Computed values

At the DFT-PBE level, rock-salt TaC [Fm-3m] (+2% [111] uniaxial strain) shows a V/N of 11.3 Å^3/atom. In the lab, unstrained TaC (Fm-3m) shows a volume of 11.04 Å³/atom (diffraction).
At the PET-MAD-S 1.6 (machine-learned potential) level, TaNbMoSi₆ [P2] (+1% [001] uniaxial strain) shows a V/N of 14.1 Å^3/atom.
At the DFT-PBEsol level, MgZn₃S₄ [Pm] shows a V/N of 20.0 Å^3/atom.
According to SCAN, Ca₂TiPbO₆ [Fm-3m] has a V/N of 13.1 Å^3/atom.
At the PET-OMat-S (machine-learned potential) level, CoPdGeSi [P4mm] shows a V/N of 13.7 Å^3/atom.
At the PET-OMat-S+D3(BJ) (machine-learned potential) level, Bi₂Te₂Se [R3m] (-0.8% [1-100] uniaxial strain) shows a V/N of 31.9 Å^3/atom.
According to GFN1-xTB (tight binding), TiN (-0.75% (110) biaxial strain) has a V/N of 9.1 Å^3/atom. Measurements on unstrained TiN (Fm-3m) find a volume of 9.51 Å³/atom (diffraction).
According to DFT-r2SCAN, Hf₂ZrSiO₈ [R3m] has a V/N of 10.1 Å^3/atom.
At the optB88-vdW level, ReMoO6 [P4/mmm] (at 7.5 GPa) shows a V/N of 13.3 Å^3/atom.
According to DFT (LDA), YAl₂N₃ [P-3m1] has a V/N of 10.0 Å^3/atom.
At the r2SCAN+rVV10 level, ScPbPBr₂ [P-6m2] shows a V/N of 36.5 Å^3/atom.
According to PET-OMat-S (machine-learned potential), YSc₄AlN₆ [P4mm] has a V/N of 11.8 Å^3/atom.
According to DFT-PBEsol, Ta₂O₅ [Pmmn] (-1.5% [001] uniaxial strain) has a V/N of 13.6 Å^3/atom. As measured, unstrained Ta2O5 (Pmmm) has a volume of 12.73 Å³/atom (diffraction).
At the MACE-MPA-0+D3(BJ) (machine-learned potential) level, O3-type NaCrO₂ (remark: not the ground state) shows a V/N of 10.6 Å^3/atom.
At the MACE-MPA-0 (machine-learned potential) level, TaMo2CrN4 [P3m1] (at 9 GPa) shows a V/N of 9.7 Å^3/atom.
At the DFT-PBEsol level, LaTi₂BiO₆ [R32] (+0.8% (0001) biaxial strain) shows a V/N of 12.1 Å^3/atom.